With PBEsol, we obtain for Mo4GaSe4S4 (space group Cm) (-2.25% uniaxial strain along [001]) a lattice constant a of 11.93 Å, a lattice constant b of 7.054 Å, a lattice constant c of 6.772 Å, a density of 6.278 g/cm³, a mean distance to the nearest neighbour of 2.361 Å and a shortest distance from Mo to its first shell of neighbours of 2.319 Å. Calculations on Sc3InN4 (space group R-3m) (-3% uniaxial strain along [0001]) with PBEsol yield an energy relative to the unstrained cell of 11.78 meV/atom and a uniaxial stress, positive in tension of -10.59 GPa. Calculations on tetragonal LiGaO2 (space group #123) (+0.8% [001] uniaxial strain) with SevenNet-l3i5+D3(BJ) (machine-learned potential) yield a lowest optical phonon at the zone centre (negative if imaginary) of 117.9 cm⁻¹. Calculations on trigonal Cu2InScO4 (space group #162) with PBEsol yield an energy of formation of -1.74 eV per atom. Calculations on RbMg2BO3F2 (space group R32) with PBE yield a density of 2.378 g/cm³, a mean distance to the nearest neighbour of 1.785 Å, a lattice constant a of 4.944 Å, a lattice constant c of 22.84 Å and a mean distance from the Mg site to its 4 nearest neighbours of 1.939 Å. With PBE, we obtain for tetragonal Sb2PAs (space group #115) a lowest optical phonon at the zone centre (negative if imaginary) of 29.03 cm⁻¹. With PBE, we obtain for SnSi3O8 (space group Fmm2) (at 3 GPa) a volume of 19.9 Å³ per atom. Calculations on ReSSe (space group P63mc) with LDA yield a density of states within about 0.2 eV of the Fermi level of 0.717 states/eV per atom. With r2SCAN, we obtain for hunchunite (Au2Pb) (+1% (001) biaxial strain) a volume of 21.9 Å³ per atom. Experimentally, unstrained Au2Pb (Fd-3m) has a volume of 20.75 Å³/atom (diffraction). Calculations on hexagonal ordered Hf0.5Zr0.5N (space group #187) with PBEsol yield an energy of formation of -1.93 eV per atom. With PBEsol, we obtain for orthorhombic ordered Mg0.5Zn0.5O (space group #26) (remark: without LO-TO splitting) a top optical phonon of 545 cm⁻¹. With r2SCAN, we obtain for trigonal Lu2Ge2O5 (space group #164) (P = 4.5 GPa) a mean electron mass of 0.38 electron masses. Calculations on GeSb2SeTe3 (space group Imm2) with LDA (remark: doubtful: it includes the strain energy of another functional's geometry) yield an energy of formation of -0.03 eV per atom. Calculations on trigonal MnCl2 (space group #164) (with the lattice vectors of TiCl2) with LDA yield a theoretical band gap of 0.20 eV. With PBE, we obtain for monoclinic Co3Cu5 (space group #10) a density of 8.885 g/cm³, a mean distance to the nearest neighbour of 2.450 Å, a lattice constant a of 4.500 Å, a lattice constant b of 2.468 Å, a lattice constant c of 8.391 Å and a β of the conventional cell of 97.38 °. Calculations on cotunnite-type ZrO2 with PBEsol yield a volume of 9.9 Å³ per atom. Experiment gives ZrO2 (P21/c) a volume of 11.73 Å³/atom (298 K, diffraction). Calculations on tetragonal Sr2HgCrS4 (space group #123) ([001]–[100] shear strain: +3%) with PBEsol yield a mean distance to the nearest neighbour of 2.479 Å, a shortest distance from Cr to its first shell of neighbours of 2.265 Å and a longest distance from Cr to its first shell of neighbours of 2.265 Å. With PBEsol, we obtain for trigonal BaBeS2 (space group #156) a volume of 25.1 Å³ per atom. With MACE-MPA-0 (machine-learned potential), we obtain for orthorhombic TiIrO4 (space group #65) ([010]–[100] shear strain: +1.8%) an energy relative to the unstrained cell of 0.336 meV/atom and a shear stress of 0.532 GPa. With PBE, we obtain for monoclinic BaBiO3 (space group #12) a lattice constant a of 10.74 Å, a lattice constant b of 6.216 Å, a lattice constant c of 6.262 Å, a density of 7.673 g/cm³, a mean distance to the nearest neighbour of 2.286 Å and a β of the conventional cell of 125.3 °. Experiment gives it a = 4.354 Å (perovskite, pseudo-cubic cell parameter of monoclinic crystal, powder x-ray diffraction, on the paper's own axes). Experiment gives BaBiO3 (orthorhombic) a density of 7.88 g/cm³. With PET-OMAD-S (machine-learned potential), we obtain for HgAg3 (space group Pm-3m) (on the lattice of HgTi3) a shear modulus (Hill average) of 39.48 GPa, a Young's modulus (Hill average) of 107.1 GPa, an elastic constant C11 of 160.6 GPa, an elastic constant C12 of 105.3 GPa, an elastic constant C44 of 50.19 GPa and a Poisson's ratio (Hill average) of 0.356. Calculations on rhombohedral Li2ZrTeO6 (space group #146) (+0.8% (0001) biaxial strain) with PBE yield a static permittivity of 23.8. Calculations on 2H-WSSe (+2% (0001) biaxial strain) with GW (G0W0@PBE) yield a theoretical band gap of 1.13 eV. Experimentally, WSSe (P3m1) has an optical gap of 1.89 eV (film, 1 layer, 4 K, reflectance contrast and photoluminescence). Calculations on orthorhombic FeB2 (space group #62) with HSE06 yield a theoretical band gap of 1.20 eV.